Calculated properties

When antiperovskite AuCa3N is calculated with r2SCAN+SOC, the electronic density of states near the Fermi level (within about 0.2 eV) is 0.420 states/eV per atom.

When GaIr2Sr2Ge [P4mm, No. 99] is calculated with DFT (LDA), the electronic density of states near the Fermi level (within about 0.2 eV) is 0.513 states/eV per atom.

We ran DFT-PBEsol on Y2Sc2AlN5 [Immm] and found that its compression modulus is 189 GPa.

We ran PET-OMAD-S (machine-learned potential) on HgMg3Se4 [P-43m, No. 215] and found that its compression modulus is 47 GPa.

When MgPb4S3Se2 [I4mm, No. 107] is calculated with PBEsol+SOC (remark: doubtful: it includes the strain energy of another functional's geometry), the ΔH_f is -0.61 eV/atom.

When LaHgHfAs3 [P21/m] is calculated with MACE-MPA-0 (machine-learned potential) (remark: without LO-TO splitting), the maximum zone-center phonon frequency (no LO-TO splitting) is 184 1/cm.

When CsRb2LiF4 [Imm2] is calculated with DFT-r2SCAN, the static ε_r is 7.2.

When VPt (P4/mmm) is measured, the volume is 14.08 Å³/atom (diffraction). When B19 VPt [Pmma] is calculated with DFT-HSE06, the V/N is 13.8 Å³/atom.

When Mo3WTe8 [Imm2, No. 44] ((010) plane strained biaxially by +3%) is calculated with evGW@r2SCAN, the calculated band gap is 0.87 eV.

When NbTaTi [I4mm, No. 107] is calculated with r2SCAN-L, the ΔH_f is 0.06 eV/atom.

We ran PET-OMat-S (machine-learned potential) on Ge7C9 [P3m1, No. 156] and found that its C44 is 93.54 GPa, its isotropic Poisson ratio (VRH) is 0.191, its polycrystalline longitudinal elastic wave velocity v_l is 7.729 km/s, its S-wave velocity of the polycrystalline material is 4.779 km/s and its Debye temperature Θ_D from the average sound velocity is 692.7 K.

We ran SevenNet-l3i5 (machine-learned potential) on AgK2OI [P4/mmm, No. 123] and found that its V/N is 28.1 Å³/atom.

We ran SCAN on RbHBrI [Pm] and found that its calculated min. direct gap is 4.425 eV.

When Nb3Al5 [Fmm2] is calculated with HSEsol, the calculated band gap is 0.00 eV.

When GaLiSTe [Cc, No. 9] is calculated with RS-DDH, the calculated band gap is 3.28 eV.

When PtCa2LaBa [P4/mmm, No. 123] is calculated with DFT-PBEsol, the density is 4.906 g/cc, the average nearest-neighbor distance is 3.075 angstrom, the lattice parameter a is 5.788 angstrom, the c lattice constant is 5.571 angstrom and the mean bond length between the La site and its 2 nearest neighbours is 2.785 angstrom.